We ran r2SCAN+rVV10 on Sc2Sn intermetallic in P63/mmc and found that its atomic volume is 22 Å3/atom.
When cadmium indium palladium silicide (CdInPd3Si) in R3m is calculated with DFT (PBEsol), the average DOS within approximately ±0.4 eV of the Fermi level is 0.416 states/eV per atom and the ω_max(Γ) of the simulation cell is 414.2 cm-1.
When TiV2SiC4 in P3m1 is calculated with PET-OMAD-S (machine-learned potential), the stiffness matrix element C44 is 64.18 GPa, the Voigt-Reuss-Hill Poisson ratio ν_VRH is 0.328, the polycrystalline longitudinal sound velocity is 8.467 km/s, the isotropic aggregate VS is 4.284 km/s and the Debye temperature from elastic constants is 635.3 K.
When calcium gold phosphide (Ca2AuP) in R3m is calculated with r2SCAN meta-GGA, the formation energy from the elements is -1.0 eV atom⁻¹.
We ran DFT-LDA on MnAg2GeS4 in I-4 (remark: doubtful: it includes the strain energy of another functional's geometry) and found that its formation energy from the elements is -0.3 eV atom⁻¹.
When WZnAl2 intermetallic in I-4m2 (at p = 10 GPa) is calculated with r2SCAN meta-GGA, the relative change in volume ΔV/V0 is -5.390 %.
We ran DFT-LDA on yttrium gallium aluminum nitride (YGaAl3N5) in Imm2 (under biaxial strain of +0.5% in the (100) plane) and found that its E_strained − E_unstrained is 0.654 meV atom⁻¹ and its average in-plane stress (tensile positive) is 1.921 GPa.
When CsKGaInCl6 in R3 is calculated with DFT-LDA, the hole effective mass (harmonic mean over directions) is 0.924 m0.
We ran HSE06 hybrid DFT on CoGe2 in Pnnm (on the lattice of IrGe2) and found that its magnetic moment per atom is 0.3 μB/atom.
In the lab, unstrained Cr3Si (A15, Pm-3n) shows a band gap of 0 eV (metallic, no gap). We ran DFT (PBEsol) on Cr3Si in Pm-3n (-1.2% biaxial strain in the (110) plane) and found that its theoretical band gap is 0.0 eV.
When niobium vanadium carbide (NbV3C4) in Pmmm is calculated with r2SCAN meta-GGA, the atomic volume is 10 Å3/atom.
Experiment gives unstrained Sr2RuH6 (Fm-3m) a volume of 12.19 Å³/atom (diffraction). When strontium ruthenium hydride (Sr2RuH6) in Fm-3m (under biaxial strain of +3% in the (001) plane) is calculated with mBEEF, the atomic volume is 13 Å3/atom.
We ran SCAN+rVV10 on lanthanum bismuth oxide (La3BiO6) in R-3 and found that its formation energy from the elements is -3.2 eV atom⁻¹.
We ran r2SCAN meta-GGA on LaLuCu2O2Se2 in P4mm (+2% biaxial strain in the (100) plane) (remark: without LO-TO splitting) and found that its ω_max(Γ) is 490 cm-1.
When SiAsN in P213 is calculated with AFQMC, the cohesive energy is 4.079 eV atom⁻¹.
Measurements on VOCl (Pmmn) find an ordered moment of 1.48 μB (orthorhombic, for V, 4 K). When VOCl in Pmmn is calculated with r2SCAN+D3(BJ), the maximum site-projected spin moment is 1.641 μ_B.
We ran DFT (PBEsol) on VRu2Si in Fm-3m (at 7.5 GPa) (remark: not the ground state) and found that its magnetic moment per atom is 0.2 μB/atom.
When Sr2AsCl in R-3m (under biaxial strain of +2% in the (0001) plane) is calculated with r2SCANh, the theoretical minimum vertical band gap is 2.238 eV.
We ran B3LYP+SOC on LiRbGeF6 in P312 and found that its theoretical minimum vertical band gap is 8.886 eV.
When CdPb4Te2Se3 in Cm is calculated with HSE06 hybrid DFT, the formation energy from the elements is -0.5 eV atom⁻¹.
When unstrained ZrSe2 (phase not stated) is measured, the band gap is 1.2 eV (single crystal, 298 K, indirect, E perpendicular to c, optical transmission). When zirconium selenide (ZrSe2) in R-3m (under biaxial strain of -0.75% in the (0001) plane) is calculated with SCAN, the theoretical band gap is 0.5 eV.
When Pb4CdSnS6 in P-3m1 is calculated with LAK, the theoretical minimum vertical band gap is 0.929 eV.
As measured, unstrained BeS (F-43m) has a band gap of 5.5 eV. We ran r2SCAN meta-GGA on B3 BeS (-2% uniaxial deformation along [110]) and found that its theoretical band gap is 3.4 eV.
We ran rVV10 on TiSHBr in R3m and found that its atomic volume is 16 Å3/atom.